At the DFT-PBEsol level, CrFeCoNi (Pmm2) shows a mean atomic volume of 10.5 Å3/atom.

At the DFT-PBEsol level, Mn2SiMoO7 (Cm) shows a mean atomic volume of 12.2 Å3/atom.

At the DFT (r2SCAN) level, ZrCo6Ge3Si3 (P-6m2) (+2.4% (0001) biaxial strain) shows a mean atomic volume of 12.8 Å3/atom.

According to DFT-PBEsol, one-dimensional long-period superstructure PdCu3 (P4/mmm) (at 1.5 GPa) has a mean atomic volume of 12.1 Å3/atom. As measured, PdCu3 (P4mm) at ambient pressure has a volume of 12.61 Å³/atom (diffraction).